orthorhombic TiNbAuAl in Pmmm by r2SCAN → plasma frequency 3.36 eV, rms Fermi velocity ⟨v_F²⟩^(1/2) 3.19 ×10⁵ m/s, ρλ 16.1 ×10⁻¹⁶ Ω m², minimum unscreened plasma frequency 3.05 eV, largest principal plasma frequency 3.85 eV, resistivity × MFP along the best axis 13.9 ×10⁻¹⁶ Ω m²
monoclinic C17H17O5P in P2_1 by r2SCAN+rVV10 shifted to the HSE06 gap → direct absorption onset at α = 1 μm⁻¹ 2.88 eV, theoretical optical absorption onset relative to Eg 0.02 eV, direct absorption onset at α = 10 μm⁻¹ 3.29 eV, direct-transition absorption coefficient α(589 nm) 0.00 per μm, ideal solar cell efficiency for a 0.5 μm thick absorber with direct absorption only 5.8 %
monoclinic Sr3CuTa2O9 in C2/m by r2SCAN → effective electron mass in the b direction 3.4 m0, conduction-band effective mass at 24° from [10−1] 3.8 m0, conduction-band effective mass at 5° from [101] 14 m0
rhombohedral SrTiF6 in R-3 by r2SCAN → band gap pressure coefficient -238 meV/GPa, theoretical change in band gap per unit volumetric strain 0.36 eV, theoretical derivative of the smallest direct gap with respect to ln V -0.03 eV, bulk modulus under hydrostatic loading 1.5 GPa
tetragonal Mg5NiRh4 in P4/mmm by r2SCAN → bulk modulus 121 GPa
orthorhombic BaSrPdAg in Amm2 by r2SCAN → shear modulus G 15.6 GPa, Young's modulus (Y) 40.3 GPa, Poisson's ratio 0.29, ρ_calc 5.83 g/cc, bulk modulus under hydrostatic loading 31.6 GPa, universal elastic anisotropy index 0.32
triclinic Au8In2Sb in P-1 by r2SCAN → average Bader charge of Au -0.30 e, average Bader charge of In 0.88 e, average Bader charge of Sb 0.60 e
trigonal BiSnSbO6 in P312 by r2SCAN shifted to the HSE06 gap → direct absorption onset at α = 1 μm⁻¹ 3.91 eV, theoretical optical absorption onset relative to Eg 0.46 eV, direct absorption onset at α = 10 μm⁻¹ 4.45 eV, direct-transition absorption coefficient α(589 nm) 0.00 per μm, ideal solar cell efficiency for a 0.5 μm thick absorber with direct absorption only 0.1 %
orthorhombic CaGeS2 in Pmc2_1 by r2SCAN → average atomic basin volume of calcium from Bader analysis 13.2 Å3, average atomic basin volume of germanium from Bader analysis 18.2 Å3, average atomic basin volume of sulfur from Bader analysis 26.6 Å3
orthorhombic BaHo2NiO5 in Immm by r2SCAN+U → average volume per atom 13.5 Å³ per atom; vs measured: volume = 13.66 Å³/atom (diffraction)
CaYAgTeSe2 in Cmcm by r2SCAN+rVV10 → hole mass along the a-axis 0.22 m0, hole effective mass along [001] 1.2 m0, effective mass of holes in the b direction 8.7 m0
V2ZnAl in P4/mmm by r2SCAN → interband ε2 averaged over 800–2500 nm 17
orthorhombic Sr2VS4 in Pnma by r2SCAN → V–S nearest-neighbor distance 2.18 Å, Sr–S nearest-neighbor distance 2.96 Å
YScZn in P63/mmc by r2SCAN → plasma frequency 1.34 eV, rms Fermi velocity ⟨v_F²⟩^(1/2) 2.84 ×10⁵ m/s, ρλ 83.0 ×10⁻¹⁶ Ω m², minimum unscreened plasma frequency 1.19 eV, largest principal plasma frequency 1.59 eV, resistivity × MFP along the best axis 59.5 ×10⁻¹⁶ Ω m²
tetragonal LaPt2Ga2 in I4/mmm by r2SCAN → R(450 nm) 39 %, R(550 nm) 44 %, R(633 nm) 57 %, R(650 nm) 58 %
monoclinic Ag5Zn6Al in C2/m by r2SCAN → heat of formation -0.01 eV/atom